* BaMg2Cu3 in P4/mmm: PET-OMat-S (machine-learned potential) average volume per atom 20.0 Å^3/atom
* rhombohedral AgFr3K2PSb in R3m: r2SCAN meta-GGA average volume per atom 40.0 Å^3/atom
* tetragonal CoNb5W4 in P4/mmm: SevenNet-l3i5 (machine-learned potential) average volume per atom 16.7 Å^3/atom
* C14H14PtO16 in P-1: rVV10 average volume per atom 9.6 Å^3/atom
* Fe in Fm-3m: r2SCAN meta-GGA (remark: doubtful) average volume per atom 12.3 Å^3/atom [observed: volume 11.58 Å³/atom (diffraction)]
* WNb2S6 in P-6m2: BEEF-vdW average volume per atom 20.8 Å^3/atom
* corundum-type Ti2O3 in R-3c, +3% uniaxial strain along [1-100]: DFT (PBEsol) average volume per atom 10.3 Å^3/atom [observed: unstrained Ti2O3 (R-3c): volume 10.53 Å³/atom (diffraction)]
* VAu in P21/m: DFT-LDA average volume per atom 14.9 Å^3/atom
* CdSe in Fm-3m, +0.75% uniaxial strain along [001]: DFT (PBEsol) average volume per atom 22.3 Å^3/atom [observed: unstrained CdSe (P63mc): volume 28.05 Å³/atom (diffraction)]
* trigonal Co2Sb2Zr in P-3m1, at a pressure of 6 GPa: PET-OMAD-S (machine-learned potential) average volume per atom 17.1 Å^3/atom
* orthorhombic Mn2Ni4PdPt in Pmmm: r2SCAN meta-GGA average volume per atom 12.5 Å^3/atom
* trigonal BaHfO8V2 in P-3m1: optPBE-vdW average volume per atom 16.9 Å^3/atom